Crystal; Space group; Method; Result; experimental value
LiRuPdSi; F-43m, #216; r²SCAN; "free-carrier plasma frequency 6.18 eV; Fermi-surface rms average of vF 7.96 ×10⁵ m/s; bulk resistivity × electron mean free path 10.4 ×10⁻¹⁶ Ω m²"; -
double perovskite bismuth nickel manganese oxide; P2_1/c, #14; r2SCAN+U; "magnetic Curie temperature 147 K; MFA critical temperature Tc 216 K; Curie-Weiss temperature θCW 201 K; energy span of the magnon dispersion 99 meV; spin stiffness D 90 meV Å²; magnetic exchange stiffness (Aex) 1.6 pJ/m"; Bi2NiMnO6 (C2): Curie temperature 140 K (by SQUID magnetometry, on a polycrystal), Curie-Weiss temperature 140 K (roughly, from the magnetic susceptibility, on a polycrystal)
C13H10Cl2N2O; C2/c; r2SCAN+rVV10 shifted to the HSE06 gap; "lowest photon energy with direct absorption coefficient α_dir ≥ 1 μm⁻¹ 4.58 eV; computed onset energy in excess of the band gap Eg 0.25 eV; lowest photon energy with direct absorption coefficient α_dir ≥ 10 μm⁻¹ 4.62 eV; direct absorption coefficient at 589 nm 0.00 per μm; η_max of an ideal 0.5 μm thick solar cell (direct transitions only) 0.0 %"; -
CaCePa2O8; I-4m2, #119; r²SCAN; bulk modulus B0 196 GPa; -